First-principles data

Within DFT-r2SCAN, Ba5Nb5O14 (space group P2/m, #10) (remark: the magnetic order is undecided) is found to have a maximum local magnetic moment of 0.07 μ_B, a saturation magnetic polarisation J_s of 0.01 T, an absolute value of the spin polarization at E_F of 2 % and an energy gain of the FM state over the most stable alternative spin configuration of 1 meV per magnetic atom.
Within r2SCAN+U, LiLa2FeO6 (space group I-42m, #121) (remark: the magnetic order is undecided) is found to have a maximum local magnetic moment of 2.42 μ_B, a saturation magnetic polarisation J_s of 0.24 T and an energy gain of the FM state over the most stable alternative spin configuration of 0.0 meV per magnetic atom.
When Fe2MnGe (alloy, P63/mmc) is measured, the saturation moment per atom is 1.275 μB (10 K, SQUID magnetometry up to 5 T). Fe2MnGe (space group Cmcm, #63) was studied in DFT-r2SCAN, where its maximum local magnetic moment equals 3.24 μ_B, its saturation magnetic polarisation J_s equals 1.91 T, its absolute value of the spin polarization at E_F equals 34 % and its energy gain of the FM state over the most stable alternative spin configuration equals 31 meV per magnetic atom.
Tm15Co16Ni17 (space group F-43m, #216) was studied in DFT-r2SCAN (remark: 4f moments left out), where its maximum local magnetic moment equals 1.75 μ_B, its saturation magnetic polarisation J_s equals 0.35 T, its absolute value of the spin polarization at E_F equals 46 % and its energy gain of the FM state over the most stable alternative spin configuration equals 41 meV per magnetic atom.
ThMn7Pt23Au (space group Amm2, #38) was studied in DFT-r2SCAN, where its maximum local magnetic moment equals 4.17 μ_B, its saturation magnetic polarisation J_s equals 0.77 T, its absolute value of the spin polarization at E_F equals 11 % and its energy gain of the FM state over the most stable alternative spin configuration equals 12 meV per magnetic atom.
Zr2Fe3Ni (space group P1, #1) was studied in DFT-r2SCAN (remark: the magnetic order is undecided), where its maximum local magnetic moment equals 2.63 μ_B, its saturation magnetic polarisation J_s equals 0.73 T, its absolute value of the spin polarization at E_F equals 12 % and its energy gain of the FM state over the most stable alternative spin configuration equals 3 meV per magnetic atom.
Within DFT-r2SCAN, Fe3B4 (space group Immm, #71) is found to have a maximum local magnetic moment of 1.82 μ_B, a saturation magnetic polarisation J_s of 0.00 T, an absolute value of the spin polarization at E_F of 0.00 % and an energy gain of the FM state over the most stable alternative spin configuration of -12 meV per magnetic atom.
In the lab, CrSiTe3 (R-3) shows an ordered moment of 2.8 μB (rhombohedral van der Waals layered, single crystal, for Cr, 2 K, isothermal magnetization) and a saturation moment per atom of 0.572 μB (single crystal, 2 K, SQUID magnetometry). CrSiTe3 (space group R-3, #148) was studied in r2SCAN+rVV10, where its maximum local magnetic moment equals 3.20 μ_B, its saturation magnetic polarisation J_s equals 0.25 T and its energy gain of the FM state over the most stable alternative spin configuration equals 1 meV per magnetic atom.
AgCr2O4 (space group Fd-3m, #227) was studied in DFT-r2SCAN, where its maximum local magnetic moment equals 2.27 μ_B, its saturation magnetic polarisation J_s equals 0.74 T, its absolute value of the spin polarization at E_F equals 100 % and its energy gain of the FM state over the most stable alternative spin configuration equals 38 meV per magnetic atom.
Within r2SCAN+U, CuCoAl2O6 (space group R3, #146) is found to have a maximum local magnetic moment of 1.00 μ_B, a saturation magnetic polarisation J_s of 0.00 T and an energy gain of the FM state over the most stable alternative spin configuration of -2 meV per magnetic atom.
Cu16Al16Si4O41 (space group Cm, #8) was studied in r2SCAN+U+rVV10 (remark: the magnetic order is undecided), where its maximum local magnetic moment equals 0.80 μ_B, its saturation magnetic polarisation J_s equals 0.03 T, its absolute value of the spin polarization at E_F equals 100 % and its energy gain of the FM state over the most stable alternative spin configuration equals 0.0 meV per magnetic atom.
Sr7Cu16ZnO24 (space group P1, #1) was studied in r2SCAN+U, where its maximum local magnetic moment equals 0.61 μ_B, its saturation magnetic polarisation J_s equals 0.00 T and its energy gain of the FM state over the most stable alternative spin configuration equals -157 meV per magnetic atom.
Within DFT-r2SCAN, Ca2IrPd7Al2 (space group Pmmm, #47) (remark: the magnetic order is undecided) is found to have a maximum local magnetic moment of 0.44 μ_B, a saturation magnetic polarisation J_s of 0.00 T, an absolute value of the spin polarization at E_F of 0.00 % and an energy gain of the FM state over the most stable alternative spin configuration of 0.0 meV per magnetic atom.
Within rev-vdW-DF2, Ba4InO (space group Cmcm) (remark: the magnetic order is undecided) is found to have a maximum local magnetic moment of 0.05 μ_B, a saturation magnetic polarisation J_s of 0.06 T and an absolute value of the spin polarization at E_F of 28 %.
Within DFT-r2SCAN, Ag6As4O13F (space group Cm, #8) (remark: the magnetic order is undecided) is found to have a maximum local magnetic moment of 0.20 μ_B, a saturation magnetic polarisation J_s of 0.03 T, an absolute value of the spin polarization at E_F of 74 % and an energy gain of the FM state over the most stable alternative spin configuration of 2 meV per magnetic atom.
BaHf3V8O24 (space group P-1) was studied in DFT-HSE06 (remark: the magnetic order is undecided), where its maximum local magnetic moment equals 0.71 μ_B, its saturation magnetic polarisation J_s equals 0.14 T and its energy gain of the FM state over the most stable alternative spin configuration equals 0.0 meV per magnetic atom.
Within DFT-r2SCAN, Ag7Nb8O24 (space group Pm, #6) (remark: the magnetic order is undecided) is found to have a maximum local magnetic moment of 0.37 μ_B, a saturation magnetic polarisation J_s of 0.02 T, an absolute value of the spin polarization at E_F of 81 % and an energy gain of the FM state over the most stable alternative spin configuration of -1 meV per magnetic atom.
Ba6Cm2Mo3O18 (space group R-3, #148) was studied in r2SCAN+U (remark: the magnetic order is undecided), where its maximum local magnetic moment equals 6.19 μ_B, its saturation magnetic polarisation J_s equals 0.37 T and its energy gain of the FM state over the most stable alternative spin configuration equals 0.0 meV per magnetic atom.
Within DFT-r2SCAN, BiFeCl4 (space group C2/m, #12) is found to have a maximum local magnetic moment of 3.51 μ_B, a saturation magnetic polarisation J_s of 0.00 T and an energy gain of the FM state over the most stable alternative spin configuration of -2 meV per magnetic atom.
Within DFT-r2SCAN, Ta3Co2Au3 (space group P4/mmm, #123) is found to have a maximum local magnetic moment of 1.58 μ_B, a saturation magnetic polarisation J_s of 0.00 T, an absolute value of the spin polarization at E_F of 0.00 % and an energy gain of the FM state over the most stable alternative spin configuration of -30 meV per magnetic atom.
3R-TaS2 (space group R3m) was studied in r2SCAN+rVV10 (remark: the magnetic order is undecided), where its maximum local magnetic moment equals 0.31 μ_B and its absolute value of the spin polarization at E_F equals 55 %.
Within DFT-r2SCAN, Al3V3O8 (space group R3m) is found to have a maximum local magnetic moment of 1.95 μ_B, a saturation magnetic polarisation J_s of 0.00 T and an energy gain of the FM state over the most stable alternative spin configuration of -199 meV per magnetic atom.
In the lab, MgMn2O4 (phase not stated) shows a saturation moment per atom of 0.029 μB (4.2 K, approximate). spinel MgMn2O4 (space group I4_1/amd, #141) was studied in DFT-r2SCAN, where its maximum local magnetic moment equals 3.24 μ_B, its saturation magnetic polarisation J_s equals 0.00 T and its energy gain of the FM state over the most stable alternative spin configuration equals -70 meV per magnetic atom.
Sc2RuSn (space group Fm-3m, #225) was studied in DFT-r2SCAN, where its maximum local magnetic moment equals 0.65 μ_B, its saturation magnetic polarisation J_s equals 0.00 T, its absolute value of the spin polarization at E_F equals 0.00 % and its energy gain of the FM state over the most stable alternative spin configuration equals -9 meV per magnetic atom.